Simulation summary

Calculations on InMnGaCl₆ (space group P312) (spins ferromagnetic) with HSE06 yield a computed energy gap of 2.8 eV.
Calculations on Zr₆FeGaSn (space group P6̄) (-3% biaxial strain in the (0001) plane) with LAK yield a computed energy gap of 0.0 eV.
Calculations on YPdAl5 (space group P4/mmm) with PBEsol (remark: without LO-TO splitting) yield a highest-frequency Γ mode without LO–TO splitting of 335 1/cm.
With BEEF-vdW, we obtain for Cd₅SnS₅Te (space group P3m1) a heat of formation of -0.4 eV/atom.
With PBEsol+DMFT, we obtain for MnFe5Ga4 (space group P4/mmm) (+2.25% shear strain between [100] and [001]) a largest local d moment surviving at long times in the paramagnet of 2.224 μB and a largest instantaneous d-electron local moment of 2.769 μB.
Calculations on Ca₂V₂S₃O₃ (space group Fmm2) with PBEsol (remark: not the ground state) yield a heat of formation of -2.0 eV/atom.
Calculations on CoNiP (space group P4/nmm) (+1.5% biaxial strain in the (100) plane) with WC yield a mean biaxial stress (tension positive) of 4.626 GPa.
Calculations on U4B3C5 (space group Pmm2) (+3.6% uniaxial strain along [100]) with PET-MAD-S 1.6 (machine-learned potential) yield a strain energy Es of 9.879 meV/atom and a uniaxial stress σ (positive in tension) of 7.375 GPa.
With r2SCAN, we obtain for LaPdZn2Si (space group Imm2) a density of 7.124 g/cm³, an average nearest-neighbor distance of 2.616 angstrom, an a-axis length of 4.271 angstrom, a length of lattice vector b of 4.336 angstrom, a unit-cell parameter c of 10.17 angstrom and a mean distance between the palladium site and the 4 closest atoms of 2.527 angstrom.
Calculations on Ir₃Co₄ (space group R3m) (+2% uniaxial strain along [1-100], other dimensions held) with HSEsol yield a computed energy gap of 0.0 eV.
Calculations on Rb₂LaSbTe₃S (space group Pm) with rVV10 yield a computed energy gap of 1.4 eV.
Calculations on ScNi4Zn (space group F-43m) (+1.5% biaxial strain in the (001) plane, other dimensions held) with HISS yield a N(E) within ~0.2 eV of EF of 0.380 states/eV per atom, a strain energy Es of 6.123 meV/atom and a mean biaxial stress (tension positive) of 5.055 GPa.
Calculations on 2H β-GaSe (+0.5% uniaxial strain along [0001]) with HSE06+D3 yield a computed direct band gap of 1.962 eV, a median energy of optical transitions of 5.853 eV, a strain energy Es of 0.049 meV/atom and a uniaxial stress σ (positive in tension) of 0.068 GPa. Experiment gives unstrained GaSe (P63/mmc) a smallest direct gap of 1.97 eV (powder, diffuse reflectance).
Calculations on Ta₂Fe₃Ni₄ (space group C2/m) with mBEEF yield a computed energy gap of 0.0 eV.
With r2SCAN, we obtain for BaMoF6 (space group R-3) (+3.38% shear strain between [11-20] and [0001]) a total magnetic moment per atom of 0.2 μB per atom.
Calculations on Y₂PdAg (space group Fm3̄m) with HSEsol yield a mean atomic volume of 22 Å3/atom.
With r2SCAN, we obtain for LuGaB₂O₆ (space group R3̄) a heat of formation of -2.9 eV/atom.
With LDA, we obtain for beta-InSe (space group P6₃/mmc) (+2% uniaxial strain along [0001], other dimensions held) a computed energy gap of 0.3 eV. In experiments on unstrained InSe (P63/mmc), the band gap is 1.34 eV (single crystal, 17 K, optical absorption edge).
With HSE06, we obtain for SrScAlSe₄ (space group P4/nbm) a heat of formation of -1.7 eV/atom.
With LDA, we obtain for Ni₄BGe (space group P4/mmm) a N(E) within ~0.2 eV of EF of 0.382 states/eV per atom.
Calculations on Sr₂CoPd₃Ge₄ (space group P4̄m2) with MS-PBEl (remark: doubtful: it includes the strain energy of another functional's geometry) yield a heat of formation of -0.6 eV/atom.
Calculations on TaPt2Al2Ge (space group I4/mmm) with WC yield a N(E) within ~0.4 eV of EF of 0.411 states/eV per atom.
Calculations on CaO₂ (space group Fm3̄m) with WC (remark: doubtful: a missing or small moment may come from starting with too little spin, or none) yield a computed energy gap of 0.0 eV.
Calculations on In3GaPAs3 (space group Cm) with r2SCAN yield a minimum distance from P to its nearest neighbors of 2.398 angstrom and a distance from P to its farthest first-shell neighbor of 2.589 angstrom.
Calculations on Co₄AgIr (space group P4/mmm) with optB88-vdW yield a N(E) within ~0.2 eV of EF of 1.319 states/eV per atom, a spin polarisation of the electronic states near the Fermi level of -36.02 % and a maximum local spin moment of 1.674 μB.
Calculations on Mg3Ru2In2 (space group R-3m) with PBEsol+DMFT yield a largest local d moment surviving at long times in the paramagnet of 0.089 μB, a largest instantaneous d-electron local moment of 1.386 μB and a quasi-particle mass in units of the bare band mass of 1.159.
Calculations on AlMnSb₂O₈ (space group Cmmm) with r2SCAN yield a mean atomic volume of 11 Å3/atom.
Calculations on CS2 (space group Pnma) with rVV10 (remark: doubtful) yield an electron effective mass m* of 1.30 m_0.
With PET-OMat-S (machine-learned potential), we obtain for OsCo5Ga6 (space group Immm) (remark: without LO-TO splitting) a highest-frequency Γ mode without LO–TO splitting of 260 1/cm.
Calculations on Ti₃W₂ (space group R3̄m) with SOGGA11 yield a heat of formation of 0.0 eV/atom.
Calculations on post-perovskite Ga₂O₃ with r2SCAN yield a mean atomic volume of 9 Å3/atom. In experiments on Ga2O3 (C2/m), the volume is 10.44 Å³/atom (273 K, diffraction).
With SG4, we obtain for La₅As₄Sb (space group I4/mmm) (+1.5% biaxial strain in the (001) plane, other dimensions held) a N(E) within ~0.2 eV of EF of 0.102 states/eV per atom, a strain energy Es of 7.017 meV/atom and a mean biaxial stress (tension positive) of 2.515 GPa.